Simulation summary

1. ordered GaP0.25As0.75 in Cm, No. 8: PBE V/N 23.0 Å3/atom
2. CdMnZnTe3 in Imm2, No. 44: PW91+U net spin moment 0.83 μB per atom
3. Si3CGe2 in P3m1, B substituting for C, under +2.25% of biaxial strain in the (0001) plane (on the ordered crystal's own axes), 1 in 4: PBEsol density of electronic states g(E) within roughly 0.4 eV on either side of the Fermi level 0.127 states/eV per atom
4. orthorhombic ZnSiN2 in Pna21, (100) surface, 7.9 Å film: HSE06 computed smallest direct gap 3.252 eV
5. ordered Sn0.5Ge0.25Si0.25 in P3m1, No. 156: PBE c13 28.99 GPa, c33 101.5 GPa, c44 22.22 GPa
6. BiSbSeTe2 in Cm, No. 8: PET-MAD-S 1.6 (machine-learned potential) ΔE_f -0.27 eV/atom
7. rock-salt KI: HSE06@PBE computed electronic band gap 4.74 eV [observed: band gap 6.0 eV (rocksalt)]
8. TaSi2 in P3_212, No. 153, Al_Si defect, substituted fraction x = 1/18: PBEsol energy of substitution 0.31 eV
9. SnPtS4 in C2/m: PBE+D3(BJ) m_e* 0.40 m0
10. RuCo5Ni in Cm, No. 8, (010) surface plane, t_film = 6.3 Å: PBE surface energy per unit area 2.45 J/m2
11. alpha-quartz GeO2, (0001) surface plane, t_film = 7.7 Å: PBE computed smallest direct gap 2.595 eV [observed: bulk GeO2 (hexagonal, quartz type, P3121): band gap 6.6 eV]
12. CdZn2O3 in P3m1, No. 156, N_O defect (next to 4 Zn), 8.33% N-doped: PBE computed energy of the lowest unoccupied state relative to the highest occupied state 0.000 eV
13. D0a TaNi3, Nb_Ta defect, substituted fraction x = 1/8: PET-OMat-S (machine-learned potential) energy of substitution 0.28 eV
14. PtPdGeSi in Pmn2_1, No. 31, Bi_Si defect, 25% Bi-doped: PBEsol cell parameter a 3.633 Å, b-axis length 5.743 Å, c-axis length 6.296 Å, ⟨d⟩ from the doped site to its 8 NNs 2.872 Å, relative change in volume per atom 6.747 %
15. ordered CdTe0.75Se0.25 in P-43m, No. 215: PET-MAD-S 1.6 (machine-learned potential) highest zone-center phonon frequency of the computed cell 156.7 cm-1, formation energy referenced to the F-43m phases of CdSe and CdTe 9.228 meV atom⁻¹
16. HfTaNbC3 in Imm2, No. 44: PET-OMAD-S (machine-learned potential) K_0 272 GPa
17. 2H-SiC in P6_3mc, No. 186, (10-10) surface plane, 13.3 Å film with H-terminated surfaces: PET-OMAD-S (machine-learned potential) γ (relative to bulk and molecular H2) -0.016 J/m2
18. TiNbSi4 in F222, No. 22, Zr_Ti defect, 16.7% Zr-doped: PBE density of electronic states g(E) within roughly 0.4 eV on either side of the Fermi level 0.281 states/eV per atom
19. Sn2PbSi in Pmm2, No. 25, In_Sn defect (next to 2 Pb and 2 Sn), 25% In-doped: PBEsol density of electronic states g(E) within roughly 0.4 eV on either side of the Fermi level 0.266 states/eV per atom
20. ordered W0.5Mo0.5Se2 in P-6m2, No. 187: HSE06 computed largest E_g near the Fermi energy 1.277 eV, computed energy of the lowest unoccupied state relative to the highest occupied state 1.277 eV [observed: W0.5Mo0.5Se2 (monolayer, P63/mmc): optical gap 1.57 eV (monolayer, 300 K, photoluminescence)]
21. ordered GeTe0.5Se0.5 in R3m, No. 160: HSE06 computed smallest direct gap 0.673 eV
22. Hg2ZnCdTe4 in I-42m: r²SCAN V/N 33.6 Å3/atom
23. body-centered cubic Ag3PO4: HSE06 computed electronic band gap 1.78 eV
24. SnSi3 in R3m, (11-20) surface, 8.1 Å film, hydrogen-capped: LDA (remark: doubtful: it includes the strain energy of another functional's geometry) γ (relative to bulk and molecular H2) 0.085 J/m2